sodium yttrium sulfide (R3m, No. 160) by HSE06 => computed band gap 3.31 eV [expt.: NaYS2 (R-3m): band gap 4.01 eV (doped, band edge in photoluminescence excitation)]
ordered InP0.5As0.25Sb0.25 (P3m1, No. 156) by TPSS => computed band gap 0.00 eV
PbSnSe2 (P4/nmm, No. 129) by PBEsol+SOC (remark: doubtful: the gap is so narrow that the bands may be crossed or inverted) => computed band gap 0.13 eV
LuNiGa (P-6m2, No. 187), in the LaNiGa lattice by optPBE-vdW => computed band gap 0.00 eV
InAlPAs (R3m), -0.5% biaxial strain in the (0001) plane by r2SCAN => computed band gap 1.69 eV
ordered Ga0.2Al0.8N (Imm2, No. 44), uniaxial [100] strain of +1% by SG4 => computed band gap 3.02 eV
LuScNb2O8 (Cm, No. 8) by HSE06 => computed band gap 4.92 eV
ordered Ta0.5Nb0.5PO5 (Amm2, No. 38) by WC => computed band gap 2.72 eV